Formula & Space group & System & Method & Remark & Result & experiment \\
\hline
Cd2SnS2Se & Imm2, orthorhombic & at the lattice parameters of Zn2SnS2Se & PBEsol & - & theoretical band-gap energy 0.00 eV & - \\
ordered W0.5Mo0.5S3 & Amm2, orthorhombic & - & rev-vdW-DF2 & - & volume per atom 21.2 Å3/atom & - \\
CaMg3O8 & R-3, rhombohedral & - & vdW-DF-cx & - & theoretical band-gap energy 3.35 eV & - \\
Ba2YbRuO6 & Fm-3m, cubic & - & PBEsol & doubtful: the smearing may have much effect on the result; 4f moments left out & magnetic moment per atom 0.29 μB per atom & - \\
Cd7S2Se5 & Immm, orthorhombic & - & PET-MAD-S 1.6 (machine-learned potential) & - & modulus of rigidity (Hill average) 31.84 GPa; Young's modulus (Voigt–Reuss–Hill average) 82.71 GPa & - \\
orthorhombic SiSe2 & Ibam & +1.5% biaxial strain in the (001) plane & rev-vdW-DF2 & - & directionally averaged hole effective mass (harmonic mean) 1.314 m0 & - \\
L12 LaPb3 & - & under biaxial strain of +2% in the (001) plane, other dimensions fixed & r2SCAN+SOC & - & D(E) averaged from about 0.2 eV below to about 0.2 eV above E_F 0.674 states/eV per atom; mean biaxial stress (tension positive) 1.967 GPa & - \\
CsPbI3 (caesium lead triiodide) & I4/mcm, tetragonal & +2.4% uniaxial strain parallel to [100] & AM05 & - & directionally averaged hole effective mass (harmonic mean) 0.225 m0; strain energy per atom 0.842 meV per atom; axial stress under uniaxial loading (tensile positive) 0.232 GPa & - \\
AgWO3 & Pm-3m, cubic & - & SevenNet-l3i5 (machine-learned potential) & - & modulus of rigidity (Hill average) 20.81 GPa; Young's modulus (Voigt–Reuss–Hill average) 59.75 GPa; elastic stiffness c11 178.7 GPa; elastic stiffness c12 143.4 GPa; elastic stiffness c44 23.25 GPa; Poisson's ratio from the Hill-averaged bulk and shear moduli 0.436 & - \\
YSc2InN4 & R-3m & +2% biaxial strain in the (10-10) plane & PBEsol & - & volume per atom 12.7 Å3/atom & - \\
TiSi4C5 & Imm2, orthorhombic & - & GFN1-xTB (tight binding) & doubtful & directionally averaged hole effective mass (harmonic mean) 1.407 m0 & - \\
rock salt barium monosulfide & - & - & r2SCAN & without LO-TO splitting & highest Γ-point phonon frequency 146 cm-1 & highest zone-centre phonon 150 cm⁻¹ (infrared reflection TO mode) \\